- Cr₁₂Rh₁₇ (No. 217): DFT (r2SCAN) volume per atom 13.4 Å³/atom
- AgZr₇O₁₆ (No. 1): PBE0 volume per atom 11.3 Å³/atom
- Hg5Se4S (P3m1): r2SCAN+rVV10 volume per atom 28.3 Å³/atom
- BaCa₇Sn₄Se₁₆ (No. 12): HSEsol volume per atom 29.0 Å³/atom
- WRu₃ (No. 221), without spin polarization: DFT (r2SCAN) volume per atom 14.1 Å³/atom
- Bi4SbS7 (Cm): r2SCAN+rVV10 volume per atom 25.4 Å³/atom
- Ca₂Pt₈P (No. 38): DFT (r2SCAN) volume per atom 18.0 Å³/atom
- lithium metatantalate (No. 2), without spin polarization: r2SCANh volume per atom 11.0 Å³/atom; vs experimental value: LiTaO3 (R3c): volume 10.57 Å³/atom (293 K, diffraction)
- double perovskite tricalcium tungstate: DFT (r2SCAN) volume per atom 12.8 Å³/atom; vs experimental value: volume 12.91 Å³/atom (diffraction)
- TlNiS (No. 88): DFT (LDA) volume per atom 17.7 Å³/atom
- BaZnO2 (Cmcm): r2SCAN+rVV10 volume per atom 15.3 Å³/atom; vs experimental value: BaZnO2 (P3121): volume 17.00 Å³/atom (diffraction)
- Ba3Sc2MoO9 (P-3m1): DFT (r2SCAN) volume per atom 14.0 Å³/atom
- Ca3BN3 (P4/mmm): r2SCAN+rVV10 volume per atom 14.4 Å³/atom; vs experimental value: volume 14.78 Å³/atom (diffraction)
- CuAl₅ (No. 123): DFT (r2SCAN) volume per atom 15.0 Å³/atom
- Sr₂RhZn (No. 11): DFT (r2SCAN) volume per atom 28.3 Å³/atom
- La2Pt3GaSi4 (P-4m2): DFT (r2SCAN) volume per atom 18.4 Å³/atom